Benchmark for C8H4N4S2 (P21/c)

### Volume
| source | value | notes |
|---|---|---|
| r2SCAN+rVV10 | 11.55 Å³/atom | calculated |
| lab | 12.11 Å³/atom | 163 K, diffraction |